Simulation summary

[r²SCAN] VFeCaO₅ [Pbam]: ΔHf = -2.54 eV atom⁻¹
[r²SCAN] La2GeAs [I41/amd]: shear modulus μ = 27 GPa, elastic modulus = 72 GPa
[r²SCAN] scandium metaphosphate [R32]: average volume per atom = 18.0 Å³/atom [lab value: ScP3O9 (I-43d): volume 14.24 Å³/atom (diffraction)]
[HSE] FeCsF₄ [P4/mmm]: spin-alignment-induced bandgap narrowing in HSE06 = 1.19 eV, HSE06 band gap Eg for ferromagnetic ordering = 3.71 eV
[GGA-PBE] Hf₅Ca₂O₁₂ [P1], no spin: average volume per atom = 12.8 Å³/atom
[HSE] MgLiRb₂Cl₅ [P4/mmm]: calculated minimum direct energy gap = 5.56 eV
[r²SCAN] ReBe2BC [P63/mmc], no spin: ΔHf = -0.08 eV atom⁻¹
[r²SCAN+rVV10] PtBaK₂Se₅ [P2₁/m], no spin: mass density = 5.25 g/cm³, cohesive energy Ec = 3.76 eV atom⁻¹
[DD-r²SCANH with spin-orbit coupling] rock salt silver monobromide [Fm3̄m]: calculated bandgap = 2.60 eV [lab value: band gap 2.5 eV (powder, UV-vis diffuse reflectance)]
[r²SCAN] Au₂MnGd [R3̄m]: largest site-resolved magnetic moment = 7.15 μ_B, magnetization = 0.43 T, spin polarization ratio at the Fermi energy (absolute value) = 25 %, E(lowest non-FM order) − E(FM) = -50.5 meV per magnetic atom
[r²SCAN+rVV10] Rb₂CsP [P6₃/mmc]: net magnetic moment μ = 0.00 μ_B/atom
[r²SCAN+U] t-lanthanum orthovanadate: calculated minimum direct energy gap = 3.50 eV
[r²SCAN+rVV10] uranyl dihydroxide [Aea2]: mass density = 6.00 g/cm³, decomposition energy ΔEd (compound minus competing phases) = 62 meV atom⁻¹, cohesive energy Ec = 5.41 eV atom⁻¹ [lab value: UO2(OH)2 (β, Pbca): density 5.67 g/cm³]
[r²SCAN] RuCa₂H₆ [Fm3̄m]: mass density = 3.35 g/cm³, decomposition energy ΔEd (compound minus competing phases) = -265 meV atom⁻¹, cohesive energy Ec = 3.43 eV atom⁻¹ [lab value: density 3.32 g/cm³ (fluorite-type metal lattice)]
[GGA-PBE] SiB₂O₅ [C2]: net magnetic moment μ = 0.00 μ_B/atom
[r²SCAN+rVV10] InTl₆As₃ [P2₁/m]: net magnetic moment μ = 0.00 μ_B/atom